{"compound": "BaO", "space_group": "F-43m", "method": "DFT (r2SCAN)", "G_VRH [GPa]": 8.73, "E_VRH [GPa]": 24.84, "c11 [GPa]": 57.64, "c12 [GPa]": 50.63, "c44 [GPa]": 15.82, "ν (Hill average)": 0.422, "observed": "BaO (Fm-3m): shear modulus 35.4 GPa; BaO (rock salt, Fm-3m): Poisson's ratio 0.256 (single crystal, 298 K, Hill average from single-crystal constants, ultrasonic pulse)"}